## wurtzite AlN (P63mc), temperature: 300, grain: 20
Boltzmann equation in r²SCAN+rVV10 results
r2SCAN BTE lattice thermal conductivity at 300 K, averaged over x, y and z: 346.47 W/(m·K)
lowest directional κ_L at 300 K (r2SCAN, phonon BTE): 320.52 W/(m·K)
κ_L anisotropy (max/min) at 300 K from the r²SCAN phonon BTE: 1.12
mean relative spectral width of the phonon modes at 300 K from Boltzmann transport theory at the r²SCAN level: 0.19 %
relative coherence contribution to the lattice thermal conductivity at 300 K (BTE, r2SCAN): 0.03 %
average lattice thermal conductivity at 300 K for a grain size of 20 nm (r2SCAN+rVV10): 36.8 W/(m·K)
experiment: thermal conductivity 260 W/(m K) (ceramic, >99.8% purity)

## rhombohedral YAlF6 (R-3, #148), temperature: 300, grain: 20
Boltzmann equation in r²SCAN results
r2SCAN BTE lattice thermal conductivity at 300 K, averaged over x, y and z: 2.00 W/(m·K)
lowest directional κ_L at 300 K (r2SCAN, phonon BTE): 1.77 W/(m·K)
κ_L anisotropy (max/min) at 300 K from the r²SCAN phonon BTE: 1.39
mean relative spectral width of the phonon modes at 300 K from Boltzmann transport theory at the r²SCAN level: 4.10 %
relative coherence contribution to the lattice thermal conductivity at 300 K (BTE, r2SCAN): 18.00 %
r²SCAN κ_l,avg at T = 300 K and grain size d = 20 nm: 1.6 W/(m·K)

## CsGaSb4 (Pnma), temperature: 300
Boltzmann equation in r²SCAN+rVV10 results
r2SCAN BTE lattice thermal conductivity at 300 K, averaged over x, y and z: 1.69 W/(m·K)
lowest directional κ_L at 300 K (r2SCAN, phonon BTE): 0.76 W/(m·K)
κ_L anisotropy (max/min) at 300 K from the r²SCAN phonon BTE: 4.56
mean relative spectral width of the phonon modes at 300 K from Boltzmann transport theory at the r²SCAN level: 0.98 %
relative coherence contribution to the lattice thermal conductivity at 300 K (BTE, r2SCAN): 4.38 %

## rhombohedral ordered MgSe0.2S0.8 (R3m, #160), temperature: 300, grain: 20
Boltzmann equation in r²SCAN results
r2SCAN BTE lattice thermal conductivity at 300 K, averaged over x, y and z: 18.93 W/(m·K)
lowest directional κ_L at 300 K (r2SCAN, phonon BTE): 9.96 W/(m·K)
κ_L anisotropy (max/min) at 300 K from the r²SCAN phonon BTE: 2.35
mean relative spectral width of the phonon modes at 300 K from Boltzmann transport theory at the r²SCAN level: 0.66 %
relative coherence contribution to the lattice thermal conductivity at 300 K (BTE, r2SCAN): 0.83 %
r²SCAN κ_l,avg at T = 300 K and grain size d = 20 nm: 5.7 W/(m·K)

## CoBO3 (R-3c), temperature: 300
Boltzmann equation in r²SCAN results
r2SCAN BTE lattice thermal conductivity at 300 K, averaged over x, y and z: 68.52 W/(m·K)
lowest directional κ_L at 300 K (r2SCAN): 64.5 W/(m·K)
κ_L anisotropy (max/min) at 300 K from the r²SCAN phonon BTE: 1.09
mean relative spectral width of the phonon modes at 300 K from Boltzmann transport theory at the r²SCAN level: 0.50 %
relative coherence contribution to the lattice thermal conductivity at 300 K (BTE, r2SCAN): 0.00 %

## rhombohedral BeGaBO4 (R3, #146), temperature: 300
Boltzmann equation in r²SCAN results
r2SCAN BTE lattice thermal conductivity at 300 K, averaged over x, y and z: 21.29 W/(m·K)
lowest directional κ_L at 300 K (r2SCAN, phonon BTE): 18.37 W/(m·K)
κ_L anisotropy (max/min) at 300 K from the r²SCAN phonon BTE: 1.48
mean relative spectral width of the phonon modes at 300 K from Boltzmann transport theory at the r²SCAN level: 0.59 %
relative coherence contribution to the lattice thermal conductivity at 300 K (BTE, r2SCAN): 1.90 %

## monoclinic ordered Cd0.5Zn0.5Sb (P2_1/c, #14)
Boltzmann equation in r²SCAN results
r2SCAN BTE lattice thermal conductivity at 300 K, averaged over x, y and z: 1.17 W/(m·K)
lowest directional κ_L at 300 K (r2SCAN, phonon BTE): 1.00 W/(m·K)
κ_L anisotropy (max/min) at 300 K from the r²SCAN phonon BTE: 1.33
mean relative spectral width of the phonon modes at 300 K from Boltzmann transport theory at the r²SCAN level: 5.49 %
relative coherence contribution to the lattice thermal conductivity at 300 K (BTE, r2SCAN): 12.64 %

## CdSbP (P41212), temperature: 300
Boltzmann equation in r²SCAN results
r2SCAN BTE lattice thermal conductivity at 300 K, averaged over x, y and z: 3.81 W/(m·K)
lowest directional κ_L at 300 K (r2SCAN, phonon BTE): 3.73 W/(m·K)
κ_L anisotropy (max/min) at 300 K from the r²SCAN phonon BTE: 1.03
mean relative spectral width of the phonon modes at 300 K from Boltzmann transport theory at the r²SCAN level: 1.08 %
relative coherence contribution to the lattice thermal conductivity at 300 K (BTE, r2SCAN): 2.28 %

## Ba2Si3O6(TeO3)2 (P213), temperature: 300
Boltzmann equation in r²SCAN results
r2SCAN BTE lattice thermal conductivity at 300 K, averaged over x, y and z: 1.36 W/(m·K)
lowest directional κ_L at 300 K (r2SCAN, phonon BTE): 1.36 W/(m·K)
κ_L anisotropy (max/min) at 300 K from the r²SCAN phonon BTE: 1.00
mean relative phonon linewidth at 300 K (r2SCAN): 3.5 %
relative coherence contribution to the lattice thermal conductivity at 300 K (BTE, r2SCAN): 39.05 %

## tetragonal La5Bi2Th3SbO8Te (P4mm, #99), temperature: 300
Boltzmann equation in r²SCAN results
r2SCAN BTE lattice thermal conductivity at 300 K, averaged over x, y and z: 5.31 W/(m·K)
lowest directional κ_L at 300 K (r2SCAN): 1.33 W/(m·K)
lattice thermal conductivity anisotropy κ_max/κ_min at 300 K (r2SCAN): 5.5
mean relative phonon linewidth at 300 K (r2SCAN): 1.7 %
relative coherence contribution to the lattice thermal conductivity at 300 K (BTE, r2SCAN): 4.24 %

## hexagonal GaTe (P6_3/mmc, #194), temperature: 300, grain: 50
Boltzmann equation in r²SCAN+rVV10 results
r2SCAN BTE lattice thermal conductivity at 300 K, averaged over x, y and z: 12.44 W/(m·K)
lowest directional κ_L at 300 K (r2SCAN, phonon BTE): 1.77 W/(m·K)
κ_L anisotropy (max/min) at 300 K from the r²SCAN phonon BTE: 10.02
mean relative spectral width of the phonon modes at 300 K from Boltzmann transport theory at the r²SCAN level: 0.63 %
relative coherence contribution to the lattice thermal conductivity at 300 K (BTE, r2SCAN): 0.30 %
average lattice thermal conductivity at 300 K for a grain size of 50 nm (r2SCAN+rVV10): 4.2 W/(m·K)
experiment: GaTe (C2/m): thermal conductivity 8 W/(m K) (single crystal, 300 K, laser flash)

## gamma-Mg2SiO4, temperature: 300, grain: 20
Boltzmann equation in r²SCAN results
r2SCAN BTE lattice thermal conductivity at 300 K, averaged over x, y and z: 33.38 W/(m·K)
lowest directional κ_L at 300 K (r2SCAN, phonon BTE): 33.38 W/(m·K)
κ_L anisotropy (max/min) at 300 K from the r²SCAN phonon BTE: 1.00
mean relative spectral width of the phonon modes at 300 K from Boltzmann transport theory at the r²SCAN level: 0.79 %
relative coherence contribution to the lattice thermal conductivity at 300 K (BTE, r2SCAN): 1.96 %
r²SCAN κ_l,avg at T = 300 K and grain size d = 20 nm: 10.4 W/(m·K)
experiment: Mg2SiO4 (forsterite, Pnma): thermal conductivity 3.3 W/(m K) (ceramic)

## cubic Y3Au3Sb4 (I-43d, #220), temperature: 300
Boltzmann equation in r²SCAN+rVV10 results
r2SCAN BTE lattice thermal conductivity at 300 K, averaged over x, y and z: 1.57 W/(m·K)
lowest directional κ_L at 300 K (r2SCAN, phonon BTE): 1.57 W/(m·K)
κ_L anisotropy (max/min) at 300 K from the r²SCAN phonon BTE: 1.00
mean relative spectral width of the phonon modes at 300 K from Boltzmann transport theory at the r²SCAN level: 1.60 %
relative coherence contribution to the lattice thermal conductivity at 300 K (BTE, r2SCAN): 9.00 %

## rhombohedral LiZr2Rh2CuPbSn (R3m, #160), temperature: 300
Boltzmann equation in r²SCAN+rVV10 results
r2SCAN BTE lattice thermal conductivity at 300 K, averaged over x, y and z: 1.23 W/(m·K)
lowest directional κ_L at 300 K (r2SCAN, phonon BTE): 1.19 W/(m·K)
κ_L anisotropy (max/min) at 300 K from the r²SCAN phonon BTE: 1.08
mean relative spectral width of the phonon modes at 300 K from Boltzmann transport theory at the r²SCAN level: 4.81 %
relative coherence contribution to the lattice thermal conductivity at 300 K (BTE, r2SCAN): 20.95 %

## rhombohedral Li3Zr3TiNi4In3Pb (R3m, #160), temperature: 300
Boltzmann equation in r²SCAN results
r2SCAN BTE lattice thermal conductivity at 300 K, averaged over x, y and z: 4.61 W/(m·K)
lowest directional κ_L at 300 K (r2SCAN, phonon BTE): 4.54 W/(m·K)
κ_L anisotropy (max/min) at 300 K from the r²SCAN phonon BTE: 1.02
mean relative spectral width of the phonon modes at 300 K from Boltzmann transport theory at the r²SCAN level: 0.67 %
relative coherence contribution to the lattice thermal conductivity at 300 K (BTE, r2SCAN): 3.50 %

## orthorhombic ordered Mg0.75Cd0.25Sb2 (C222, #21), temperature: 300
Boltzmann equation in r²SCAN+rVV10 results
r2SCAN BTE lattice thermal conductivity at 300 K, averaged over x, y and z: 2.18 W/(m·K)
lowest directional κ_L at 300 K (r2SCAN, phonon BTE): 1.87 W/(m·K)
κ_L anisotropy (max/min) at 300 K from the r²SCAN phonon BTE: 1.50
mean relative spectral width of the phonon modes at 300 K from Boltzmann transport theory at the r²SCAN level: 1.34 %
relative coherence contribution to the lattice thermal conductivity at 300 K (BTE, r2SCAN): 3.08 %